First-principles data

With r2SCAN, we obtain for Hf3Cu4Ga4 (space group Immm) a plasma energy in r2SCAN of 3.54 eV, a resistivity at 300 K of a square wire 8 nm wide in r2SCAN of 38.2 μΩ cm, a phonon-limited resistivity at 77 K by Ziman's formula in r2SCAN of 5.26 μΩ cm, a Drude lifetime of the electrons at 300 K in r2SCAN of 14.3 fs, a rise of the phonon-limited resistivity with temperature at 300 K in r2SCAN of 0.351 % per K and a ratio of the highest to the lowest resistivity by direction in r2SCAN of 1.70.

Calculations on Bi2SeS2 (space group R-3m) with Boltzmann equation in r²SCAN+rVV10 yield a share of the lattice thermal conductivity that is tunnelling between modes at 300 K by the Boltzmann equation in r2SCAN of 6.00 %, a ratio of the best direction's lattice thermal conductivity to the worst's at 300 K by the Boltzmann equation in r2SCAN of 3.38, a lattice thermal conductivity in its worst direction at 300 K by the Boltzmann equation in r2SCAN of 0.92 W/(m K), a mean width of the phonons, as a share of their frequency, at 300 K by the Boltzmann equation in r2SCAN of 3.50 % and a mean lattice thermal conductivity at 300 K by the Boltzmann equation in r2SCAN of 2.38 W/(m K). In the lab, Bi2SeS2 (Pnma) shows a thermal conductivity of 0.87 W/(m K) (polycrystal, 99% dense, 295 K, less the electrons' part, laser flash).

Calculations on ordered InSb0.5As0.5 (space group I-42d) with Boltzmann equation in r²SCAN+rVV10 (remark: without scattering by electrons) yield a ratio of the best direction's lattice thermal conductivity to the worst's at 300 K by the Boltzmann equation in r2SCAN of 1.05, a lattice thermal conductivity in its worst direction at 300 K by the Boltzmann equation in r2SCAN of 12.14 W/(m K) and a mean lattice thermal conductivity at 300 K by the Boltzmann equation in r2SCAN of 12.55 W/(m K).

Calculations on AuCa2N (space group Cmcm) with r2SCAN yield a density of 6.16 g/cm³, an energy above competing phases of -39 meV/atom, a cohesive energy of 4.02 eV/atom and a states at Fermi level of 0.07 per eV per atom.

Calculations on antiperovskite InSm3N with isotropic Eliashberg theory in r²SCAN yield a superconducting temperature by isotropic Eliashberg theory of 0.0 K.

Calculations on the (10-10) surface of HfN (space group P63/mmc) with r2SCAN yield a work function of 3.3 eV. Experiment gives HfN (Fm-3m) a work function of 3.7 eV.

With AMSET without the carriers' screening of phonons (r²SCAN's bands fitted to HSE06's, with spin-orbit coupling), we obtain for HgCd2Te3 (space group Cmc21) a mobility of electrons at 600 K by AMSET of 341 cm²/(V s), a peak power factor with electrons at 600 K by AMSET of 4.0 μW/(cm K²), a Seebeck coefficient with 10¹⁹ electrons per cm³ at 600 K by AMSET of -102 μV/K, a peak figure of merit with electrons at 600 K for an assumed lattice of 0.20, a mobility of electrons at 600 K by AMSET along the second-best axis of 325 cm²/(V s) and a rate at which polar phonons scatter electrons in the pure crystal at 600 K of 57.8 per ps.

Calculations on LiNbO3-type zinc metatitanate with derived from AMSET without the carriers' screening of phonons (r²SCAN's bands fitted to HSE06's, with spin-orbit coupling), and from the phonons' Boltzmann equation (r²SCAN+U) yield a peak figure of merit with holes at 300 K for the calculated lattice of 0.0308.

Calculations on Ag2MgGeO4 (space group I-4) with HSE06 yield a highest vibration at Γ, without the longitudinal shift, in HSE06 of 780 cm⁻¹, a strength of the strongest infrared line in HSE06 of 1151 km/mol per formula unit, a strength per volume of all the infrared lines in HSE06 of 35.01 km/mol per Å³ and a share of the strongest infrared line in the strength of all, in HSE06 of 30 %.

Calculations on epsilon-titanium monoxide with r2SCAN yield a phonon-limited resistivity at 300 K along the best direction in r2SCAN, with any correction for spin-orbit coupling of 23.90 μΩ cm.

With r2SCAN, we obtain for the (11-22) surface of Y5Pb3 (space group P63/mcm) a surface energy of 1.1 J/m2.

With r2SCAN, we obtain for the (100) surface of BaNbS3 (space group Pm-3m) a surface energy of 0.5 J/m2.

Calculations on Nb3C (space group P6_322) with r2SCAN yield a density of 7.82 g/cm³, an energy above competing phases of 123 meV/atom, a cohesive energy of 7.05 eV/atom and a states at Fermi level of 0.59 per eV per atom.

Calculations on CsTe4Se2 (space group P1) with HSE06 yield a computed least direct gap of 1.37 eV.

With r2SCAN, we obtain for wurtzite-stannite Cu2ZnGeS4 (space group Pmn21) a largest coupling of a longitudinal thickness vibration of 0.2 %, a largest longitudinal piezoelectric strain coefficient of 1.4 pC/N, a largest longitudinal piezoelectric stress coefficient of 0.15 C/m², a largest transverse coefficient e31,f of a clamped film of 0.17 C/m², a largest longitudinal piezoelectric voltage coefficient of 15.2 mV m/N and a largest harvesting figure e31,f²/ε of 0.3 GPa.

With r²SCAN+U, we obtain for a (100) slab of Ga5CuO8 (space group F-43m) a surface energy of 0.8 J/m2.